Calculated properties

Compound; Symmetry; Case; Method; Remark; Result; experiment
Ni3Sn; P63/mmc; +2.4% uniaxial strain along [1-100]; vdW-DF-cx; -; mean density of states in a window of roughly ±0.2 eV centred on E_F 0.612 states/eV per atom; -
TiIrAgCu; F4̄3m, cubic; cell parameters taken from TiIrPdCu; HSE12s; -; "mean density of states in a window of roughly ±0.2 eV centred on E_F 0.505 states/eV per atom; Fermi velocity averaged over the Fermi surface 5.239 10⁵ m/s"; -
hexagonal close-packed iridium; -; -; vdW-DF3-opt1; -; mean density of states in a window of roughly ±0.2 eV centred on E_F 1.191 states/eV per atom; -
K₃ZnF₆; P1̄, triclinic; -1.5% (001) biaxial strain; r2SCAN+D3(BJ); doubtful: a missing or small moment may come from starting with too little spin, or none; mean density of states in a window of roughly ±0.2 eV centred on E_F 0.997 states/eV per atom; -
La2Ag2Al; Immm; -; HISS; -; mean density of states in a window of roughly ±0.2 eV centred on E_F 0.690 states/eV per atom; -
Ag2ZnSiS2Te2; Fmm2; -; PBEsol; -; mean density of states in a window of roughly ±0.2 eV centred on E_F 0.046 states/eV per atom; -
TiRuCN; R3̄m, rhombohedral; -; N12; -; mean density of states in a window of roughly ±0.2 eV centred on E_F 0.734 states/eV per atom; -
CaZrBi₂; R3̄m, rhombohedral; -; PBEsol; -; "mean density of states in a window of roughly ±0.2 eV centred on E_F 0.280 states/eV per atom; Fermi velocity averaged over the Fermi surface 5.750 10⁵ m/s; G_Hill 26.18 GPa; E_Hill 67.61 GPa; stiffness matrix element C11 86.61 GPa; stiffness matrix element C12 29.62 GPa"; -
Sr2MgLi; P4mm; -; r2SCAN; -; "mean density of states in a window of roughly ±0.2 eV centred on E_F 0.645 states/eV per atom; Fermi velocity averaged over the Fermi surface 3.970 10⁵ m/s; Drude ħω_p (rms average over x, y and z) 3.399 eV; basal-plane Drude plasma energy ħω_p 3.541 eV; ρ × λ (directional average) 25.03 10⁻¹⁶ Ω m²; resistivity–mean free path product in the basal plane 23.65 10⁻¹⁶ Ω m²"; -
ordered In₀.₇₅Ga₀.₂₅Bi; I4̄2m, tetragonal; cell parameters taken from In₃GaSb₄; LDA; -; mean density of states in a window of roughly ±0.2 eV centred on E_F 0.049 states/eV per atom; -
ruthenium; Fmm2, orthorhombic; -; LAK; -; "mean density of states in a window of roughly ±0.2 eV centred on E_F 0.801 states/eV per atom; Fermi velocity averaged over the Fermi surface 5.776 10⁵ m/s; total energy relative to the hexagonal close-packed (A3) phase 103.1 meV/atom"; -
Sc₃ZnS; Pm3̄m, cubic; -; r2SCAN; -; mean density of states in a window of roughly ±0.2 eV centred on E_F 0.470 states/eV per atom; -
TaTi₂CN₂; Cm, monoclinic; -; PBEsol; -; "mean density of states in a window of roughly ±0.2 eV centred on E_F 0.787 states/eV per atom; spin polarization P close to the Fermi level 7.01 %; G_Hill 152.7 GPa; E_Hill 388.2 GPa; highest spin moment of any atom 0.148 μ_B; Drude ħω_p (rms average over x, y and z) 3.308 eV"; -
LaRuRhAs2; I-4m2; on the lattice of CaRuRhAs2; WC; -; mean density of states in a window of roughly ±0.2 eV centred on E_F 0.570 states/eV per atom; -
Li₂IrSb; F4̄3m, cubic; -; WC; -; "mean density of states in a window of roughly ±0.2 eV centred on E_F 0.460 states/eV per atom; Fermi velocity averaged over the Fermi surface 6.798 10⁵ m/s; G_Hill 36.15 GPa; E_Hill 97.20 GPa; stiffness matrix element C11 122.5 GPa; stiffness matrix element C12 95.00 GPa"; -
Ti₃Mo₂Co; P4/mmm, tetragonal; -; r2SCAN; -; "mean density of states in a window of roughly ±0.2 eV centred on E_F 1.037 states/eV per atom; spin polarization P close to the Fermi level 2.70 %; highest spin moment of any atom 1.235 μ_B"; -
ZrNb3; Fm-3m; -; HSE06; -; "mean density of states in a window of roughly ±0.2 eV centred on E_F 1.323 states/eV per atom; Fermi velocity averaged over the Fermi surface 5.487 10⁵ m/s"; -
ScCo₂Sn; Fm3̄m, cubic; -; optB88-vdW+SOC; -; "mean density of states in a window of roughly ±0.2 eV centred on E_F 0.390 states/eV per atom; highest spin moment of any atom 0.631 μ_B; maximum absolute m_orb over all atomic sites 0.028 μ_B"; ordered moment 0.55 μB (for Co, magnetization at 5 K)
Mn₂FeZn; P4/mmm, tetragonal; -; optB88-vdW; -; "mean density of states in a window of roughly ±0.2 eV centred on E_F 0.901 states/eV per atom; Fermi velocity averaged over the Fermi surface 1.620 10⁵ m/s; spin polarization P close to the Fermi level 32.40 %; highest spin moment of any atom 2.330 μ_B"; -
Ni₄LiSb; C2/m, monoclinic; -; PBEsol; -; "mean density of states in a window of roughly ±0.2 eV centred on E_F 0.792 states/eV per atom; G_Hill 67.59 GPa; E_Hill 177.2 GPa; Poisson's ratio (Hill) 0.310; polycrystalline longitudinal sound velocity 5.386 km/s; transverse wave speed c_T in a polycrystalline solid 2.824 km/s"; -
VIr; Pmma; on the lattice of CrIr; r2SCAN; -; "mean density of states in a window of roughly ±0.2 eV centred on E_F 1.169 states/eV per atom; Fermi velocity averaged over the Fermi surface 3.163 10⁵ m/s"; -
ordered Ag₂MgIn₀.₅Ga₀.₅; P4/mmm, tetragonal; -; HSE06; -; mean density of states in a window of roughly ±0.2 eV centred on E_F 0.193 states/eV per atom; -
NiAuTe; F4̄3m, cubic; cell parameters taken from NiCuTe; r2SCAN+rVV10; -; "mean density of states in a window of roughly ±0.2 eV centred on E_F 0.379 states/eV per atom; Fermi velocity averaged over the Fermi surface 8.086 10⁵ m/s; highest spin moment of any atom 0.000 μ_B"; -
BaCu₂AlS₄; I4̄2m, tetragonal; -; HSE06; -; mean density of states in a window of roughly ±0.2 eV centred on E_F 0.379 states/eV per atom; -
Si₃CSn₂; Imm2, orthorhombic; +0.75% (100) biaxial strain; HSE03; -; "mean density of states in a window of roughly ±0.2 eV centred on E_F 0.101 states/eV per atom; elastic strain energy 1.294 meV/atom; average in-plane stress (tensile positive) 1.338 GPa"; -
YTiPtPd; F-43m; -; vdW-DF2; -; "mean density of states in a window of roughly ±0.2 eV centred on E_F 1.338 states/eV per atom; Fermi velocity averaged over the Fermi surface 2.608 10⁵ m/s"; -
Sc₂HfRh₂; P3̄m1, trigonal; -; PBEsol; -; "mean density of states in a window of roughly ±0.2 eV centred on E_F 0.665 states/eV per atom; G_Hill 44.24 GPa; E_Hill 118.5 GPa; stiffness matrix element C11 188.9 GPa; stiffness matrix element C12 94.65 GPa; stiffness matrix element C13 100.5 GPa"; -
Hf2TaCN; R3m; -; vdW-DF-cx; -; mean density of states in a window of roughly ±0.2 eV centred on E_F 0.224 states/eV per atom; -
HfTaCN; Pmma; -; OFR2; -; mean density of states in a window of roughly ±0.2 eV centred on E_F 0.277 states/eV per atom; -
Li₅Zn₄; P3̄m1, trigonal; -; LDA (VWN); -; mean density of states in a window of roughly ±0.2 eV centred on E_F 0.342 states/eV per atom; -
AlSn₃Cu₂; Fmm2, orthorhombic; under uniaxial strain of -1.2% in the [010] direction; revTPSS; -; mean density of states in a window of roughly ±0.2 eV centred on E_F 0.362 states/eV per atom; -
TiMoCN; R3̄m, rhombohedral; -; HISS+SOC; -; mean density of states in a window of roughly ±0.2 eV centred on E_F 0.361 states/eV per atom; -